Relaxed structures from a DFT study of Sr on Ge's site in Ge (Fd-3m); Sr relaxed off the site, like an interstitial beside a vacancy

They can include metastable forms, forms that only their symmetry keeps from distorting, and reference structures, such as a clean host or a free molecule. Many lattices were held, and may come from another functional.

A supercell with the defect (63 Ge and 1 Sr atoms, charge -2), relaxed in r2SCAN:
64
Lattice="0 0 11.3609 0 -11.3609 0 11.3609 0 0" pbc="T T T"
Ge 3.509 -7.817 0.634
Ge 9.227 -2.099 0.635
Ge 6.387 -10.655 0.714
Ge 9.238 -7.824 0.729
Ge 0.706 -4.975 0.715
Ge 6.437 -5.026 0.703
Ge 3.605 -2.192 0.666
Sr 1.347 -11.283 1.351
Ge 10.692 -9.28 2.015
Ge 4.952 -9.201 2.099
Ge 2.12 -6.421 2.13
Ge 7.831 -6.418 2.134
Ge 5.027 -3.615 2.103
Ge 10.611 -3.541 2.1
Ge 7.831 -0.709 2.13
Ge 3.056 -1.645 3.064
Ge 9.228 -10.574 3.517
Ge 0.625 -7.817 3.52
Ge 6.384 -7.817 3.549
Ge 3.534 -4.982 3.544
Ge 6.395 -2.124 3.545
Ge 3.606 -10.609 3.615
Ge 9.23 -4.974 3.552
Ge 0.659 -2.191 3.611
Ge 2.092 -9.2 4.962
Ge 7.795 -9.242 4.981
Ge 4.957 -6.397 4.966
Ge 10.653 -6.385 4.984
Ge 2.092 -3.615 5.035
Ge 7.81 -3.545 4.967
Ge 5.027 -0.685 5.038
Ge 10.612 -0.678 4.961
Ge 0.705 -10.654 6.396
Ge 6.438 -10.643 6.446
Ge 3.542 -7.817 6.394
Ge 9.22 -7.811 6.382
Ge 0.692 -5.024 6.447
Ge 6.381 -4.969 6.391
Ge 3.533 -2.125 6.404
Ge 9.231 -2.129 6.394
Ge 4.975 -9.241 7.805
Ge 10.639 -9.227 7.816
Ge 2.125 -6.417 7.837
Ge 7.805 -6.393 7.814
Ge 10.655 -3.56 7.807
Ge 4.957 -3.546 7.819
Ge 2.12 -0.708 7.841
Ge 7.832 -0.712 7.839
Ge 9.24 -10.669 9.248
Ge 3.509 -10.573 9.237
Ge 0.72 -7.822 9.244
Ge 6.374 -7.81 9.231
Ge 3.542 -4.974 9.239
Ge 9.221 -4.961 9.23
Ge 0.625 -2.096 9.24
Ge 6.386 -2.129 9.237
Ge 7.808 -9.227 10.649
Ge 10.64 -6.394 10.648
Ge 2.091 -3.541 10.621
Ge 4.952 -0.678 10.619
Ge 2.005 -9.278 10.698
Ge 4.974 -6.385 10.663
Ge 7.795 -3.562 10.662
Ge 10.693 -0.594 10.707

A supercell with the defect (215 Ge and 1 Sr atoms, charge -2), relaxed in r2SCAN:
216
Lattice="0 0 17.0413 0 -17.0413 0 17.0413 0 0" pbc="T T T"
Ge 3.531 -13.477 0.633
Ge 14.894 -2.113 0.632
Ge 6.384 -16.331 0.714
Ge 12.085 -16.332 0.706
Ge 9.232 -13.492 0.707
Ge 14.911 -13.49 0.723
Ge 0.712 -10.664 0.706
Ge 12.072 -10.651 0.71
Ge 6.407 -10.635 0.706
Ge 3.55 -7.811 0.705
Ge 9.249 -7.829 0.704
Ge 14.912 -7.811 0.707
Ge 0.71 -4.964 0.714
Ge 6.452 -5.031 0.689
Ge 12.054 -4.988 0.707
Ge 3.625 -2.205 0.667
Ge 9.232 -2.129 0.705
Sr 1.365 -16.987 1.285
Ge 16.378 -14.956 1.993
Ge 4.959 -14.867 2.098
Ge 10.657 -14.91 2.125
Ge 2.127 -12.093 2.129
Ge 7.817 -12.063 2.13
Ge 13.49 -12.07 2.118
Ge 4.97 -9.23 2.13
Ge 10.658 -9.237 2.126
Ge 16.33 -9.237 2.125
Ge 2.128 -6.393 2.133
Ge 7.844 -6.423 2.13
Ge 13.483 -6.397 2.13
Ge 5.043 -3.623 2.106
Ge 10.65 -3.549 2.13
Ge 16.287 -3.539 2.096
Ge 7.813 -0.708 2.133
Ge 13.513 -0.707 2.129
Ge 3.063 -1.644 3.061
Ge 9.235 -16.326 3.548
Ge 14.922 -16.256 3.507
Ge 0.636 -13.5 3.508
Ge 6.39 -13.484 3.541
Ge 12.079 -13.493 3.547
Ge 3.539 -10.655 3.538
Ge 9.24 -10.651 3.549
Ge 14.913 -10.659 3.548
Ge 0.704 -7.815 3.548
Ge 6.395 -7.815 3.55
Ge 12.071 -7.819 3.549
Ge 14.904 -4.97 3.541
Ge 12.076 -2.119 3.538
Ge 3.612 -16.285 3.6
Ge 3.552 -4.978 3.556
Ge 9.236 -4.975 3.55
Ge 0.662 -2.192 3.599
Ge 6.398 -2.132 3.556
Ge 2.101 -14.877 4.953
Ge 7.818 -14.897 4.971
Ge 13.483 -14.924 4.974
Ge 4.963 -12.066 4.965
Ge 10.659 -12.07 4.967
Ge 16.344 -12.062 4.975
Ge 2.128 -9.231 4.971
Ge 7.813 -9.234 4.97
Ge 13.49 -9.239 4.967
Ge 4.971 -6.397 4.975
Ge 10.655 -6.392 4.97
Ge 16.318 -6.397 4.971
Ge 2.09 -3.615 5.036
Ge 7.817 -3.551 4.975
Ge 13.487 -3.543 4.965
Ge 5.035 -0.671 5.036
Ge 10.651 -0.708 4.971
Ge 16.297 -0.681 4.953
Ge 0.714 -16.335 6.377
Ge 6.451 -16.307 6.447
Ge 12.064 -16.327 6.396
Ge 3.54 -13.486 6.385
Ge 9.238 -13.483 6.386
Ge 14.912 -13.492 6.377
Ge 6.389 -10.653 6.388
Ge 12.075 -10.655 6.389
Ge 0.706 -10.642 6.397
Ge 3.548 -7.814 6.394
Ge 9.231 -7.811 6.389
Ge 14.903 -7.818 6.385
Ge 0.685 -5.031 6.447
Ge 6.387 -4.967 6.393
Ge 12.073 -4.969 6.388
Ge 3.551 -2.131 6.391
Ge 9.234 -2.127 6.394
Ge 14.907 -2.121 6.385
Ge 4.968 -14.898 7.816
Ge 10.646 -14.911 7.812
Ge 16.333 -14.912 7.8
Ge 2.129 -12.063 7.815
Ge 7.809 -12.07 7.809
Ge 13.496 -12.075 7.808
Ge 4.97 -9.23 7.811
Ge 10.652 -9.231 7.808
Ge 16.33 -9.226 7.812
Ge 2.127 -6.418 7.845
Ge 7.808 -6.388 7.81
Ge 13.49 -6.389 7.809
Ge 4.965 -3.545 7.82
Ge 10.651 -3.549 7.811
Ge 16.318 -3.548 7.816
Ge 2.129 -0.709 7.814
Ge 7.838 -0.707 7.844
Ge 13.484 -0.709 7.814
Ge 3.549 -16.325 9.231
Ge 9.248 -16.326 9.245
Ge 14.912 -16.329 9.227
Ge 0.709 -13.492 9.227
Ge 6.388 -13.483 9.234
Ge 12.071 -13.491 9.225
Ge 9.231 -10.65 9.228
Ge 14.911 -10.651 9.226
Ge 3.552 -10.648 9.234
Ge 0.704 -7.827 9.245
Ge 6.389 -7.808 9.23
Ge 12.071 -7.81 9.228
Ge 3.545 -4.968 9.237
Ge 9.228 -4.968 9.23
Ge 14.903 -4.967 9.234
Ge 0.704 -2.128 9.231
Ge 6.387 -2.125 9.237
Ge 12.069 -2.131 9.233
Ge 7.813 -14.909 10.644
Ge 13.488 -14.908 10.649
Ge 10.651 -12.07 10.649
Ge 16.329 -12.068 10.649
Ge 13.49 -9.231 10.649
Ge 16.329 -6.393 10.644
Ge 2.125 -14.907 10.657
Ge 4.967 -12.065 10.655
Ge 2.128 -9.232 10.656
Ge 7.808 -9.229 10.651
Ge 4.967 -6.384 10.653
Ge 10.649 -6.388 10.651
Ge 2.124 -3.543 10.658
Ge 7.805 -3.547 10.653
Ge 13.485 -3.546 10.655
Ge 4.963 -0.705 10.659
Ge 10.653 -0.707 10.656
Ge 16.328 -0.704 10.657
Ge 0.708 -16.329 12.081
Ge 6.398 -16.324 12.061
Ge 12.068 -16.332 12.065
Ge 3.552 -13.487 12.074
Ge 9.229 -13.489 12.067
Ge 14.912 -13.491 12.069
Ge 6.391 -10.65 12.072
Ge 12.071 -10.65 12.068
Ge 0.712 -10.647 12.065
Ge 3.55 -7.81 12.067
Ge 9.228 -7.808 12.069
Ge 14.909 -7.809 12.067
Ge 0.702 -4.978 12.061
Ge 6.384 -4.963 12.074
Ge 12.07 -4.97 12.071
Ge 3.53 -2.11 12.086
Ge 9.23 -2.129 12.067
Ge 14.908 -2.131 12.073
Ge 4.977 -14.917 13.48
Ge 10.648 -14.907 13.487
Ge 16.323 -14.903 13.499
Ge 2.122 -12.057 13.483
Ge 7.81 -12.071 13.492
Ge 13.489 -12.068 13.491
Ge 4.966 -9.228 13.485
Ge 10.649 -9.229 13.489
Ge 16.328 -9.227 13.487
Ge 2.127 -6.391 13.487
Ge 7.804 -6.384 13.49
Ge 13.491 -6.39 13.492
Ge 16.336 -3.557 13.48
Ge 4.958 -3.538 13.492
Ge 10.647 -3.546 13.485
Ge 2.116 -0.697 13.528
Ge 7.81 -0.706 13.486
Ge 13.478 -0.701 13.484
Ge 9.229 -16.328 14.91
Ge 14.898 -16.346 14.897
Ge 3.51 -16.244 14.922
Ge 0.725 -13.478 14.897
Ge 6.383 -13.486 14.908
Ge 12.07 -13.491 14.91
Ge 3.553 -10.647 14.905
Ge 9.229 -10.649 14.908
Ge 14.912 -10.649 14.91
Ge 0.707 -7.809 14.91
Ge 6.386 -7.811 14.902
Ge 12.069 -7.809 14.908
Ge 3.538 -4.964 14.908
Ge 9.231 -4.966 14.902
Ge 14.905 -4.963 14.907
Ge 0.621 -2.091 14.922
Ge 6.383 -2.118 14.909
Ge 12.067 -2.133 14.905
Ge 7.802 -14.908 16.332
Ge 13.497 -14.902 16.324
Ge 10.649 -12.066 16.329
Ge 16.323 -12.076 16.324
Ge 4.986 -12.043 16.337
Ge 2.125 -9.232 16.331
Ge 7.815 -9.22 16.328
Ge 13.487 -9.229 16.329
Ge 4.967 -6.392 16.323
Ge 10.64 -6.395 16.328
Ge 16.328 -6.382 16.331
Ge 13.46 -3.568 16.336
Ge 2.093 -3.533 16.301
Ge 7.812 -3.546 16.322
Ge 4.952 -0.673 16.302
Ge 10.653 -0.704 16.33
Ge 2.013 -14.908 16.372
Ge 16.326 -0.595 16.373

A supercell with the defect (63 Ge and 1 Sr atoms, charge -2), relaxed in HSE06 with r2SCAN's correction to the forces for the k-mesh:
64
Lattice="0 0 11.3504 0 -11.3504 0 11.3504 0 0" pbc="T T T"
Ge 3.505 -7.805 0.623
Ge 9.222 -2.088 0.623
Ge 6.383 -10.638 0.704
Ge 9.229 -7.808 0.716
Ge 0.706 -4.963 0.704
Ge 6.436 -5.017 0.692
Ge 3.603 -2.184 0.659
Sr 1.351 -11.272 1.358
Ge 10.684 -9.264 1.996
Ge 4.948 -9.185 2.089
Ge 2.118 -6.406 2.119
Ge 7.825 -6.405 2.127
Ge 5.025 -3.606 2.087
Ge 10.603 -3.529 2.09
Ge 7.825 -0.7 2.119
Ge 3.062 -1.642 3.063
Ge 9.222 -10.557 3.502
Ge 0.625 -7.803 3.505
Ge 6.379 -7.803 3.537
Ge 3.531 -4.966 3.528
Ge 9.223 -4.96 3.54
Ge 6.385 -2.113 3.528
Ge 3.609 -10.593 3.608
Ge 0.661 -2.187 3.606
Ge 2.088 -9.183 4.949
Ge 10.602 -0.668 4.948
Ge 7.789 -9.225 4.968
Ge 4.95 -6.381 4.952
Ge 10.643 -6.37 4.971
Ge 2.09 -3.608 5.028
Ge 7.799 -3.532 4.953
Ge 5.028 -0.673 5.029
Ge 0.706 -10.638 6.381
Ge 6.438 -10.624 6.434
Ge 3.539 -7.804 6.377
Ge 9.213 -7.797 6.366
Ge 0.693 -5.018 6.436
Ge 6.376 -4.958 6.374
Ge 3.532 -2.114 6.385
Ge 9.222 -2.12 6.376
Ge 4.968 -9.225 7.789
Ge 10.628 -9.21 7.801
Ge 2.126 -6.406 7.827
Ge 7.796 -6.379 7.798
Ge 4.952 -3.534 7.802
Ge 10.643 -3.548 7.79
Ge 2.119 -0.7 7.825
Ge 7.827 -0.705 7.827
Ge 9.233 -10.652 9.231
Ge 3.506 -10.556 9.22
Ge 0.719 -7.81 9.228
Ge 6.368 -7.796 9.212
Ge 3.54 -4.961 9.223
Ge 9.213 -4.949 9.21
Ge 0.625 -2.087 9.221
Ge 6.38 -2.12 9.221
Ge 7.799 -9.21 10.63
Ge 4.969 -6.372 10.646
Ge 10.628 -6.378 10.629
Ge 7.789 -3.55 10.644
Ge 2.088 -3.528 10.603
Ge 4.947 -0.669 10.603
Ge 1.995 -9.268 10.686
Ge 10.69 -0.579 10.692

A supercell with the defect (63 Ge and 1 Sr atoms, charge -2), relaxed in PBEsol with r2SCAN's correction to the forces for the k-mesh:
64
Lattice="0 0 11.4023 0 -11.4023 0 11.4023 0 0" pbc="T T T"
Ge 3.469 -7.88 0.606
Ge 9.281 -2.083 0.624
Ge 6.407 -10.707 0.706
Ge 9.239 -7.855 0.696
Ge 0.695 -4.995 0.706
Ge 6.464 -5.04 0.701
Ge 3.559 -2.177 0.655
Sr 1.647 -11.051 1.476
Ge 10.681 -9.407 1.909
Ge 4.965 -9.232 2.089
Ge 2.103 -6.459 2.122
Ge 7.876 -6.422 2.144
Ge 5.005 -3.628 2.078
Ge 10.647 -3.535 2.096
Ge 7.844 -0.732 2.134
Ge 3.121 -1.648 3.103
Ge 9.24 -10.627 3.515
Ge 0.591 -7.91 3.455
Ge 6.4 -7.827 3.534
Ge 3.518 -4.999 3.537
Ge 6.395 -2.156 3.537
Ge 0.666 -2.114 3.543
Ge 9.294 -4.987 3.564
Ge 3.738 -10.645 3.713
Ge 2.079 -9.252 4.947
Ge 7.8 -9.272 4.976
Ge 4.957 -6.413 4.963
Ge 10.703 -6.444 4.981
Ge 2.063 -3.585 4.995
Ge 7.826 -3.572 4.971
Ge 10.632 -0.68 4.97
Ge 5.119 -0.718 5.131
Ge 0.7 -10.703 6.409
Ge 3.537 -7.853 6.379
Ge 9.232 -7.846 6.383
Ge 0.692 -5.027 6.431
Ge 6.391 -4.994 6.403
Ge 3.529 -2.141 6.414
Ge 9.245 -2.139 6.403
Ge 6.518 -10.676 6.528
Ge 4.964 -9.275 7.817
Ge 10.667 -9.252 7.823
Ge 2.166 -6.388 7.824
Ge 7.822 -6.416 7.831
Ge 10.682 -3.562 7.82
Ge 4.979 -3.546 7.839
Ge 2.112 -0.721 7.868
Ge 7.942 -0.696 7.934
Ge 0.692 -7.768 9.184
Ge 6.382 -7.846 9.241
Ge 9.238 -4.966 9.247
Ge 3.494 -10.612 9.262
Ge 3.577 -4.981 9.282
Ge 0.594 -2.082 9.291
Ge 6.411 -2.113 9.258
Ge 9.387 -10.71 9.375
Ge 1.9 -9.283 10.635
Ge 2.074 -3.553 10.641
Ge 7.818 -9.273 10.66
Ge 4.989 -6.43 10.707
Ge 10.654 -6.404 10.673
Ge 7.817 -3.551 10.689
Ge 4.947 -0.677 10.652
Ge 10.897 -0.536 10.926
